Computed values

| Compound | Symmetry | Case | Theory | Result | observed |
|---|---|---|---|---|---|
| orthorhombic ordered Sn0.125Si0.375Ge0.5 | Pmm2 | - | r²SCAN | V/N 23.0 Å³ per atom | - |
| hexagonal HCdOCl | P6_3mc | - | PBEsol | average ε_∞ 3.584; zero-frequency electronic refractive index (directional average) 1.893; birefringence n_∥ − n_⊥ relative to the optic axis -0.129 | - |
| Ag | Fm-3m | - | PBEsol | bulk modulus K 120 GPa | bulk modulus 103.6 GPa (single crystal, from (C11+2C12)/3, ultrasonic) |
| rhombohedral Li2HCl | R-3m | - | r²SCAN | minimum optical phonon frequency ω_min at the Γ point (imaginary modes negative) 201.8 cm⁻¹; average ε_∞ 3.144 | - |
| rhombohedral Sc2InGaO6 | R3 | - | MACE-MPA-0 (machine-learned potential) | modulus of rigidity (Hill average) 70.91 GPa; E_Hill 185.6 GPa; elastic stiffness constant C11 281.4 GPa; elastic stiffness constant C12 132.0 GPa; elastic stiffness constant C13 101.1 GPa; elastic stiffness constant C33 237.8 GPa | - |
| forsterite (Mg2SiO4) | - | [100] axis strained uniaxially by +0.75% | r²SCAN | V/N 10.3 Å³ per atom | unstrained Mg2SiO4 (Pnma): volume 10.34 Å³/atom (diffraction) |
| tetragonal TiNbO4 | I-4m2 | [110] axis strained uniaxially by +1.6% | WC | calculated E_g 0.00 eV | - |
| monoclinic Co3Pd | C2/m | ferromagnetic order | PBEsol | calculated E_g 0.00 eV | - |
| monoclinic InGaAl2P4 | Pm | [010] axis strained uniaxially by +1.5% | GLLB-SC | CBM effective mass 0.31 m_0 | - |
| L12 Ni3Ge | Pm-3m | at 8 GPa | AM05 | minimum optical phonon frequency ω_min at the Γ point (imaginary modes negative) 211.1 cm⁻¹ | - |
| trigonal InGa5P5As | P3m1 | [0001] axis strained uniaxially by +2% | PET-MAD-S 1.6+D3(BJ) (machine-learned potential) | V/N 21.5 Å³ per atom | - |
| hexagonal WPb2 | P6_222 | - | PBEsol | formation energy 1.00 eV/atom | - |